- tetragonal ZrTaSi2 in No. 123: MACE-MPA-0 (machine-learned potential) lowest zone-centre optic mode frequency (negative when imaginary) 75.35 1/cm
- 2H-silicon carbide: GFN1-xTB (tight binding) lowest zone-centre optic mode frequency (negative when imaginary) 232.7 1/cm
- trigonal CdBeSSe in No. 156: PET-OMAD-S (machine-learned potential) lowest zone-centre optic mode frequency (negative when imaginary) 75.30 1/cm
- half-Heusler ScNiSb: PBEsol lowest zone-centre optic mode frequency (negative when imaginary) 204.6 1/cm, lattice thermal conductivity at 300 K, averaged over x, y and z 15.28 W/mK, direction-averaged lattice contribution to the thermal conductivity at 300 K with every element isotopically pure 15.76 W/mK [measured: thermal conductivity = 8.1 W/(m K) (295 K, measured total)]